Calculated properties

- (100) orthorhombic PdNiSi$_{2}$ surface (space group #31), 8.5 Å thick: GGA-PBE DOS within ~0.2 eV of E$_{F}$ 0.407 states/eV per atom
- hexagonal Ga$_{2}$AlP$_{3}$ (space group #186), selenium atom occupying a phosphorus lattice site (next to 3 Al and 1 Ga), 1 of 18 replaced: r²SCAN (remark: doubtful: it includes the strain energy of another functional's geometry) energy of substitution 0.84 eV
- (100) tetragonal ordered Ba$_{0.5}$Sr$_{0.5}$HfO$_{3}$ surface (space group #121), 11.6 Å thick: GGA-PBEsol electron affinity (EA) 2.16 eV
- rhombohedral FePt$_{2}$Ni$_{4}$ (space group #166): EAM (force field) second-order elastic constant C$_{44}$ 52.36 GPa
- rock-salt ZnO: r²SCAN V/N 9.8 Å³/atom [experimental value: ZnO (P63mc): volume 11.90 Å³/atom (298 K, diffraction)]
- monoclinic Mg$_{4}$CdZnO$_{6}$ (space group #10), neutral oxygen vacancy (site 2 of 4), calculated in a cell of 24 atoms: r2SCAN+rVV10 calculated widest gap in the density of states around E$_{F}$ 2.179 eV, calculated E$_{LUMO}$ − E$_{HOMO}$ 2.179 eV
- oP10-FeB$_{4}$, carbon atom occupying a boron lattice site (7-fold site), 3.12% C substitution: r²SCAN DOS within ~0.4 eV of E$_{F}$ 0.302 states/eV per atom
- tetragonal GaAl$_{2}$As$_{3}$ (space group #119): GGA-PBEsol calculated widest gap in the density of states around E$_{F}$ 1.211 eV, calculated E$_{LUMO}$ − E$_{HOMO}$ 1.211 eV
- Sc2AlGa3N6 (space group C2/m): LDA reciprocal of the direction-averaged inverse hole effective mass 0.619 mₑ
- orthorhombic TiNiSi (space group #62): GGA-PBEsol V/N 12.8 Å³/atom [experimental value: volume 13.19 Å³/atom (diffraction)]
- (110) cubic Li$_{3}$Sb surface, 4.6 Å thick: TPSS ionization potential 3.47 eV [experimental value: Li3Sb (α, Na3As type, P63/mmc): ionisation energy 3.9 eV (photoemissive threshold)]
- (010) orthorhombic Zr$_{2}$NbN$_{3}$ surface (space group #71), 6.8 Å thick: GGA-PBE work function φ 2.46 eV